{"formula": "MnFe₃Co", "sg": "Cm", "xc": "MACE-MPA-0 (machine-learned potential)", "cell volume per atom [Å³ per atom]": 12}
{"formula": "Hg₃Zn₂S₅", "sg": "Cm", "xc": "Stillinger-Weber (force field)", "cell volume per atom [Å³ per atom]": 23}
{"formula": "Ca4ZnCdSi2", "sg": "P4/mmm", "xc": "DFT (r2SCAN)", "cell volume per atom [Å³ per atom]": 24}
{"formula": "PdZn₃", "sg": "Pm3̄m", "xc": "OFR2", "cell volume per atom [Å³ per atom]": 14}
{"formula": "MgZr₂Rh", "sg": "P4mm", "xc": "DFT-PBEsol", "cell volume per atom [Å³ per atom]": 19}
{"formula": "BaSr₅Pd₄Cd₄", "sg": "C2", "xc": "PET-OMat-S (machine-learned potential)", "cell volume per atom [Å³ per atom]": 31}
{"formula": "LaPtGe₃", "sg": "Fmm2", "xc": "DFT-PBEsol", "cell volume per atom [Å³ per atom]": 20}
{"formula": "tetragonal GdNbO₄", "xc": "DFT-PBEsol", "cell volume per atom [Å³ per atom]": 13}
{"formula": "ZnCdGaNO2", "sg": "P21", "xc": "SevenNet-l3i5 (machine-learned potential)", "cell volume per atom [Å³ per atom]": 13}
{"formula": "BaZnCl₄", "sg": "Pbcn", "xc": "hybrid DFT (HSE06)", "cell volume per atom [Å³ per atom]": 29, "experiment": "volume = 28.37 Å³/atom (diffraction)"}
{"formula": "Sr2Ba3CaN2Sb2", "sg": "Fmmm", "xc": "PET-OMat-S (machine-learned potential)", "cell volume per atom [Å³ per atom]": 31}
{"formula": "Cd₂Hg₈SeS₃Te₆", "sg": "Pm", "xc": "DFT-PBEsol", "cell volume per atom [Å³ per atom]": 31}